DFT results

When CrVMoO7 in P-1 is calculated with r2SCAN+U, the enthalpy of formation is -2.18 eV atom⁻¹.

We ran r2SCAN on trigonal Pr3AsSe2 in P-3m1 and found that its enthalpy of formation is -2.04 eV atom⁻¹.

When LiMnO2 in Pmmn is calculated with r2SCAN+U, the enthalpy of formation is -2.17 eV atom⁻¹. Measurements on it find a formation enthalpy of -2.175 eV/atom (powder, 300 K).

We ran r2SCAN on Rh4Ge3As in Pm and found that its enthalpy of formation is -0.58 eV atom⁻¹.

We ran r2SCAN on monoclinic Ca2(O2)F2 in C2/m and found that its enthalpy of formation is -3.20 eV atom⁻¹.

When monoclinic La2Al2Pb3 in C2/m is calculated with r2SCAN, the enthalpy of formation is -0.44 eV atom⁻¹.

When tetragonal Ti4Fe in I4/m is calculated with r2SCAN, the enthalpy of formation is -0.05 eV atom⁻¹.

When MnP-type PdGe in Pnma is calculated with r2SCAN+rVV10, the enthalpy of formation is -0.43 eV atom⁻¹.

We ran r2SCANh on tetragonal Li2SnSiS4 in I-42m and found that its enthalpy of formation is -1.01 eV atom⁻¹.

When orthorhombic BaZn2O3 in Cmc21 is calculated with r2SCAN, the enthalpy of formation is -2.05 eV atom⁻¹.

When K4CdAs2 in R-3m is calculated with r2SCAN, the enthalpy of formation is -0.55 eV atom⁻¹.

We ran r2SCAN on orthorhombic Sc3AgS in Pnma and found that its enthalpy of formation is -0.95 eV atom⁻¹.

When AuCrSe2 in R3m is calculated with r2SCAN, the enthalpy of formation is -0.44 eV atom⁻¹.

We ran HSE06 on monoclinic Sc3MoN4 in P2/c and found that its enthalpy of formation is -1.67 eV atom⁻¹.

We ran r2SCAN+rVV10 on MgBi2 in Fd-3m and found that its enthalpy of formation is 0.34 eV atom⁻¹.

When double perovskite Ca2FeMoO6 is calculated with r2SCAN+U, the enthalpy of formation is -2.55 eV atom⁻¹.